Computed values

[DFT (PBE)] germanium oxide, (001)-oriented slab, thickness ~9 Å, Te replacing the outermost O atoms: average nearest-neighbor distance = 1.930 Å, vertical height h between the lowest and highest atoms = 10.02 Å, d_NN between a substituted site and the rest of the film = 2.859 Å
[r²SCAN+rVV10] LaFeSi, (100) film, about 8 Å thick (on the ordered crystal's own axes): work function = 3.27 eV
[PBE0@PBE] beta-gallium mononitride, (110) surface, slab thickness = 9.5 Å: CBM depth below vacuum = 3.56 eV [measured: GaN (P63mc): electron affinity = 4.1 eV (n-type)]
[PBE0] rhombohedral MgPbSeTe in R3m, V_Se× defect, 28-atom simulation cell: calculated widest band gap in the vicinity of the Fermi level = 2.049 eV, calculated energy gap between occupied and unoccupied states = 2.049 eV
[PET-OMat-S (machine-learned potential)] LaPd2Sb2 in P4/nmm, (100) surface, 4.6 Å film: γ_surf = 0.59 J/m^2
[PET-OMat-S (machine-learned potential)] monoclinic Sc3AlIn2N6 in C2/m: E_form = -1.02 eV/atom
[DFT (PBEsol)] orthorhombic lithium gallium disulfide: E_form = -1.04 eV/atom
[r²SCAN+D3(BJ)] trigonal SnPt2Se6 in P-3m1, Sn_Pt× defect, 36-site supercell, all Δμ = 0 relative to the elemental phases: formation enthalpy = -0.05 eV
[DFT (PBEsol)] hexagonal Gd2O3 in P-3m1: volume = 13.9 Å3/atom [measured: Gd2O3 (Ia-3): volume = 15.70 Å³/atom (diffraction)]
[DFT (PBEsol)] orthorhombic ordered Mg0.5Zn0.5O in Pmmm, Au_Mg defect (site 1 of 2), 1 of 12 replaced: substitution energy = 7.54 eV
[PET-OMat-S (machine-learned potential)] rhombohedral Bi3FeNi2S8 in R-3m: C44 = 27.80 GPa, highest Gamma-point phonon wavenumber of the calculated cell = 317.6 cm^-1, excess enthalpy over a mechanical mixture of R-3m Bi3Fe3S8 and R-3m Bi3Ni3S8 = -10.42 meV/atom
[PET-OMat-S+D3(BJ) (machine-learned potential)] HfSnS2Se2 in Pm: lowest ω_opt(Γ) (< 0 if imaginary) = 52.11 cm^-1
[optB86b-vdW] B20 cobalt monosilicide, (001) surface, slab thickness = 6.6 Å: work function = 4.69 eV [measured: CoSi (P213): work function = 4.87 eV (polycrystal)]
[PBEsol0] Cd3SSe2 in Cm: calculated widest band gap in the vicinity of the Fermi level = 2.301 eV, calculated energy gap between occupied and unoccupied states = 2.301 eV
[DFT (PBEsol)] orthorhombic Ba2SnTiO6 in Amm2, N_O defect (next to 1 Ti), 1 of 18 replaced: unit cell dimension a = 8.030 Å, length of lattice vector b = 5.787 Å, length of lattice vector c = 5.801 Å, average nearest-neighbor distance at the doped site = 1.970 Å, relative change in volume per atom = 0.405 %
[vdW-DF2] trigonal TiTa2 in P-3m1: D(E) averaged from about 0.2 eV below to about 0.2 eV above E_F = 1.612 states/eV per atom